GGA-PBEsol predicts that EuGe3Ni (space group I4mm, no. 107) has a density of states within about 0.2 eV of the Fermi energy of 0.640 states/eV per atom, a spin polarization ratio near the Fermi energy of 49.67 % and a maximum local spin moment of 6.708 μ_B.
PET-OMAD-S (machine-learned potential) predicts that a neutral vacancy on the molybdenum sublattice (VMo) (site 1 of 2) in C6Cr3Mo2W (space group P3m1, no. 156) (vs. pure elements, 48 atoms/cell) has an E_form of 5.36 eV.
SevenNet-0 (machine-learned potential) gives the (100) surface plane of CeCo2Ge2 (space group I4/mmm, no. 139) (4.0 Å thick) a surface energy per unit area of 0.99 J m-2.
r2SCAN+rVV10 gives V substituting for Mn in TaMnCo2 (space group Fm-3m) (1 in 8) a density of states within about 0.4 eV of the Fermi energy of 0.449 states/eV per atom, a spin polarization ratio near the Fermi energy of 74.64 %, a total spin moment m_s of the cell of 45.79 μ_B and a maximum local spin moment of 3.669 μ_B.
GGA-PBEsol gives neutral sulfur on the lead site (SPb) (site 1 of 2) in PbSSeSn (space group Cm, no. 8) (vs. pure elements, 36 atoms/cell) an E_form of 2.08 eV.
HSE predicts that Li substituting for Al in Co2AlSi2 (space group P-3m1) (1 in 6) has a density of states within about 0.4 eV of the Fermi energy of 0.285 states/eV per atom.
GGA-PBEsol gives the (11-20) surface plane of ordered In0.2Ga0.2Al0.6Sb (space group R3m, no. 160) (8.8 Å thick) an E_vac − E_CBM of 4.11 eV.
r²SCAN gives the (010) surface plane of HgSe2Tl2 (space group Pbam, no. 55) (5.7 Å thick) an E_vac − E_CBM of 3.58 eV.
SevenNet-0 (machine-learned potential) predicts that IrCo (space group P-6m2) has an average volume per atom of 12.7 Å³ per atom.
r2SCAN+rVV10 predicts that a germanium dopant on an arsenic site (GeAs) in AsFO (space group Cc, no. 9) (1 in every 12 substituted) has an a-axis length of 4.524 Å, a length of lattice vector b of 9.242 Å, a length of lattice vector c of 4.564 Å, an average of the 3 shortest interatomic distances from the doping site of 1.780 Å and a volume change per atom of 0.135 %.
PET-OMAD-S (machine-learned potential) gives InLaMgSr (space group F-43m, no. 216) an average volume per atom of 30.9 Å³ per atom.
r²SCAN predicts that the (100) surface plane of C5NbZr5 (space group C2/m, no. 12) (4.9 Å thick) has a workfunction of 3.42 eV.
r²SCAN gives neutral mercury on the selenium site (HgSe) in ordered HgS0.25Se0.5Te0.25 (space group I-42m, no. 121) (32-atom supercell) a mean outward relaxation of the nearest neighbours around the defect of 0.144 Å and a maximum atomic displacement in the host lattice of 0.202 Å.
EV93 predicts that an oxygen dopant on a nitrogen site (ON) (site 2 of 6) in ordered YSc1.5In0.5N3 (space group P3m1, no. 156) (1 in every 18 substituted) has a calculated largest E_g near the Fermi energy of 0.714 eV and a calculated highest occupied to lowest unoccupied eigenvalue gap of 0.000 eV.
r²SCAN gives the (110) surface plane of Se4Ta2Ti (space group C2/m, no. 12) (13.1 Å thick) a density of states within about 0.2 eV of the Fermi energy of 0.271 states/eV per atom, a spin polarization ratio near the Fermi energy of 75.85 % and a maximum local spin moment of 1.284 μ_B.
GGA-PBEsol predicts that the (001) surface plane of scheelite-type DyO4V (5.6 Å thick) has a workfunction of 5.80 eV.
HSE predicts that the (311) surface plane of L12 GeNi3 (4.3 Å thick) (remark: doubtful: it includes the strain energy of another functional's geometry) has a surface energy per unit area of 2.00 J m-2.
PBEsol+DMFT gives Co substituting for Fe in FeGa5 (space group I4/mcm) (1 in 8) a max. long-lived d moment (PM state) of 0.712 μ_B and a max. instantaneous d moment of 1.817 μ_B.
r2SCAN+D3(BJ)-ATM predicts that S substituting for Br in PdSe6Br2 (space group P-1) (1 in 6) (remark: doubtful: it includes the strain energy of another functional's geometry) has a substitution energy of 1.11 eV.
r²SCAN gives La2SnZn5 (space group P2_1/m, no. 11) a density of states within about 0.4 eV of the Fermi energy of 0.439 states/eV per atom.
GAM predicts that pyrite-type As2Pd has an average volume per atom of 19.9 Å³ per atom. As measured, it has a volume of 17.87 Å³/atom (diffraction).
GGA-PBEsol gives Al2Ru3Ta (space group P4/mmm, no. 123) an average volume per atom of 14.0 Å³ per atom.
HSE gives VZn7 (space group Fm-3m, no. 225) a density of states within about 0.4 eV of the Fermi energy of 0.260 states/eV per atom.
r2SCAN+SOC predicts that the (0001) surface of Pt3Pd (space group P63/mmc) (9.3 Å film) has a workfunction of 5.59 eV.
LDA gives a neutral nitrogen self-interstitial (N_{i}) in CMoNTa (space group P3m1, no. 156) (vs. pure elements, 32 atoms/cell) (remark: doubtful: it includes the strain energy of another functional's geometry) an E_form of 2.41 eV.
r²SCAN gives an iron dopant on a molybdenum site (FeMo) in Cr3Si-type Mo3Pt (1 in every 24 substituted) a substitution energy of 0.45 eV.
HSE predicts that a tellurium dopant on an indium site (Te_{In}) in wolframite-type InO4V (1 in every 4 substituted) (remark: doubtful: it includes the strain energy of another functional's geometry) has a substitution energy of 1.88 eV.
vdW-DF2 predicts that a tin dopant on a phosphorus site (SnP) in Au2BaP4 (space group Fddd, no. 70) (1 in every 16 substituted) (remark: doubtful: it includes the strain energy of another functional's geometry) has a substitution energy of 0.90 eV.
SCAN+rVV10 gives a sodium dopant on a silicon site (NaSi) in O2Si (space group P6_322, no. 182) (1 in every 12 substituted) (remark: doubtful: the cell's symmetry or starting geometry may have kept it from a lower structure) a calculated largest E_g near the Fermi energy of 4.632 eV and a calculated highest occupied to lowest unoccupied eigenvalue gap of 0.000 eV. As measured, undoped O2Si (α-quartz, P3121) has a band gap of 8.9 eV.
r²SCAN predicts that the (001) surface of PbSnSe2 (space group Cmmm) (15.1 Å film) has a calculated lowest direct band-gap energy E_dir of 0.502 eV.
r²SCAN predicts that a neutral vacancy on the niobium sublattice (VNb) in Co2IrNb (space group P4/mmm, no. 123) (vs. pure elements, 32 atoms/cell) has an E_form of 4.39 eV.
r²SCAN gives Pt2Ag (space group P21/m) a minimum atomic pair distance r_min of 2.744 Å.